Simulation summary

Formula; Symmetry; System; experiment; Method; Remark; Result
periclase (MgO); -; (0 0 1) face, 10.6 Å thick film; MgO (Fm-3m): ionisation energy 6.7 eV (MIES); HSE06; -; ionization potential 6.4 eV
cubic BaSnO3; -; neutral oxygen interstitial, supercell of 40 atoms; BaSnO3 (cubic perovskite, Pm-3m): band gap 2.99 eV (single crystal, 298 K, indirect, melt-grown, undoped, optical absorption); PBE; -; "calculated widest gap near the Fermi level 0.862 eV; calculated gap between filled and empty levels 0.862 eV"
4H hexagonal Ag(0001) slab; -; 4.7 Å thick film; -; PBE+SOC; doubtful; density of states within about 0.2 eV of the Fermi level 0.299 states/eV per atom
MnPd2Li; Fm-3m; neutral Mn-on-Pd antisite, 32-atom cell, from the pure elements; -; PBEsol; -; formation energy 2.1 eV
Si2GeC; P-4m2; -; -; GFN1-xTB (tight binding); -; volume 16 Å³ per atom
ordered In0.125Ga0.75Al0.125N; P-42m, no. 111; neutral gallium vacancy (site 2 of 3), supercell of 32 atoms; -; PBEsol; -; "net spin moment of the cell 1 μB; largest spin moment on one atom 0.228 μB"
ordered W0.5Mo0.5S1.75Se0.25; Pm, no. 6; ultrathin sheet, 2-layer-thick film; -; LDA; doubtful; ionization potential 5.3 eV
BaAl4; Immm, no. 71; neutral aluminum vacancy (5-fold site), 25-atom simulation cell, -3% equibiaxial strain parallel to (100); -; PBEsol; -; density of states within about 0.4 eV of the Fermi level 0.346 states/eV per atom
Ta2O5; Pbam, no. 55; -; Ta2O5 (phase not stated): band gap 4.0 eV (approximate); HSE06@PBE; -; calculated band gap 4.8 eV
YTaO4; I-4m2; -; YTaO4 (M' monoclinic, P2/c): formation enthalpy -2067 kJ/mol (powder, 298 K, oxide melt solution calorimetry with literature oxide enthalpies); PBEsol; doubtful: it includes the strain energy of another functional's geometry; formation energy -3.3 eV per atom
ordered Na3OBr0.5Cl0.5; Fm-3m, no. 225; bromine-site iodine, 1/4 substitution; -; r2SCAN; -; substitution energy 0.7 eV
PtTe(11-20) slab; R-3m, no. 166; 6.0 Å thick film; -; PBEsol; -; density of states within about 0.2 eV of the Fermi level 0.691 states/eV per atom
ordered Hf0.5Ti0.5N(1 1 0) slab; P4/mmm, no. 123; 4.3 Å thick film; -; r2SCAN; -; density of states within about 0.2 eV of the Fermi level 0.495 states/eV per atom
Ga4AlAs5; R3m; neutral Ga vacancy (site 1 of 4), 40-atom cell, from the pure elements; -; PET-OMat-S+D3(BJ) (machine-learned potential); -; formation energy 3.0 eV
TiO2(B); C2/m; (100) surface, 5.8 Å film; -; LDA; -; "mean distance to the nearest neighbour 1.825 Å; distance between the film's outermost nuclei 4.054 Å; shortest distance between two atoms 1.773 Å"
La2Ti2O7; Cmc2_1, no. 36; titanium-site niobium (site 2 of 2), 1/8 substitution; -; PBEsol; -; substitution energy 1.7 eV
SbTaO4; Pc; -; SbTaO4 (stibiotantalite, Pna21): density 7.53 g/cm³; PBEsol; -; "density 7.729 g/cm³; mean distance to the nearest neighbour 1.982 Å; lattice constant a 5.235 Å; lattice constant b 5.561 Å; β of the conventional cell 98.01 °"
3R-CuInO2(11-20) slab; -; 6.7 Å thick film; -; MACE-MPA-0+D3(BJ) (machine-learned potential); -; surface energy 1.1 J/m²
Al2O3; R-3, no. 148; -; Al2O3 (R-3c): volume 8.47 Å³/atom (diffraction); SevenNet-l3i5 (machine-learned potential); -; volume 9 Å³ per atom
15R-SiC; -; -; band gap 3.0 eV (15R, indirect); LAK; -; "calculated widest gap near the Fermi level 2.780 eV; calculated gap between filled and empty levels 2.780 eV"
Fe2Si(0 0 1) slab; I4/mmm, no. 139; 4.4 Å thick film; -; PBEsol; -; surface energy 3.1 J/m²
Mn3Fe3SbP2; P-6, no. 174; -; -; revTPSS; doubtful: it includes the strain energy of another functional's geometry; formation energy -0.4 eV per atom
wurtzite CdTe; P63mc; (10-10) surface, 15.9 Å film; CdTe (F-43m): electron affinity 4.28 eV; PBEsol; -; electron affinity 4.2 eV
AgAlO2; Pna21; -; volume 12.73 Å³/atom (diffraction); r2SCAN; -; volume 13 Å³ per atom
β-Si3N4; P63/m; (0001) surface, 7.3 Å film; Si3N4 (amorphous): electron affinity 2.1 eV; PBEsol; -; electron affinity 4.0 eV
body-centered cubic Ta; -; -; -; r²SCAN+SOC; -; "density of states within about 0.2 eV of the Fermi level 1.308 states/eV per atom; mean Fermi velocity 5.893 10⁵ m/s"
LaScTaNbO8; I-4, no. 82; -; -; rSCAN; -; calculated band gap 4.0 eV
Nb2HfO6; P4_2/mnm, no. 136; -; -; r2SCAN; -; "lattice constant a 4.904 Å; lattice constant c 9.028 Å"
CoNiSi2; Pmm2; (110) surface, 6.5 Å film; -; PBEsol; -; "density of states within about 0.2 eV of the Fermi level 0.607 states/eV per atom; spin polarisation near the Fermi level -0.79 %; largest spin moment on one atom 0.060 μB"
ordered In0.5Ga0.375Al0.125N; Cm, no. 8; neutral nitrogen vacancy (site 2 of 8), pure-element reservoirs, 32-atom supercell; -; r2SCAN; doubtful: it includes the strain energy of another functional's geometry; formation energy 1.5 eV
ordered Sc0.25In0.25Al0.375Ga0.125N; C2/m, no. 12; -; -; PET-MAD-S 1.6 (machine-learned potential); -; bulk modulus 230 GPa
SnSb2Te4; R-3m, no. 166; ultrathin sheet, 2-layer-thick film; -; rev-vdW-DF2; -; electron affinity 4.5 eV